First-principles data

Crystal & Symmetry & Case & Functional & Calculated min. direct gap [eV] & observed \\
\hline
trigonal B3AsSb2 & #156 & - & HSE06@PBE & 1.307 & - \\
trigonal calcium nitride chloride & #164 & - & DFT-HSE06 & 3.404 & - \\
monoclinic LaAlTa2S8 & #8 & -2% biaxial strain in the (001) plane & DFT-PBE & 1.015 & - \\
tetragonal yttrium(III) oxide & #132 & - & HSEsol & 1.766 & Y2O3 (Ia-3): band gap = 5.5 eV \\
hexagonal ScAl3C3 & #194 & - & DFT-r2SCAN & 1.722 & - \\
monoclinic silver indium tungsten oxide & #13 & -0.8% biaxial strain in the (001) plane & WC & 1.975 & AgInW2O8 (P2/c): band gap = 3.12 eV (nanostructure, UV-vis diffuse reflectance) \\
trigonal Ge2SbAsTe5 & #156 & +1.6% biaxial strain in the (0001) plane & DFT (LDA) & 0.295 & - \\
WS2 & - & sheet, -2% biaxial strain in its plane & GFN1-xTB (tight binding) & 2.537 & - \\